First-principles data

Q: What does DFT-PBEsol give for In2MoO6 (I-42m)?
A: The V/N is 12.9 Å3/atom.

Task: estimate the DFT-PBEsol result for trigonal Ti$_{3}$Rh$_{2}$Cu (P-3m1, No. 164).
Answer: V/N 14.4 Å3/atom

Task: estimate the LAK result for hexagonal Ti$_{5}$Si$_{3}$ (P6$_{3}$/mcm, No. 193).
Answer: V/N 15.7 Å3/atom
In the lab, it shows a volume of 15.57 Å³/atom (diffraction).

Q: What does r2SCAN+rVV10 give for V3Al (P4/mmm)?
A: The V/N is 13.6 Å3/atom.

Q: What does DFT-r2SCAN give for Ni2Mo3O8 (P63mc) (+1% biaxial strain in the (0001) plane) (remark: doubtful: this method may have relaxed the cell to another structure than the given one)?
A: The V/N is 11.3 Å3/atom.

Task: estimate the MACE-MPA-0 (machine-learned potential) result for CaMgTa4O10 (Amm2) (remark: doubtful: it relaxed to a cell whose proportions differ from the given one's by over 8%).
Answer: V/N 15.1 Å3/atom

Q: What does DFT-PBEsol give for 27H-SiC (P3m1) (+1% biaxial strain in the (0001) plane)?
A: The V/N is 10.5 Å3/atom.
In experiments on unstrained SiC (R3m), the volume is 10.36 Å³/atom (diffraction).

Q: What does r2SCAN+D3(BJ) give for orthorhombic W$_{3}$VS$_{6}$Te$_{2}$ (Imm2, No. 44)?
A: The V/N is 19.6 Å3/atom.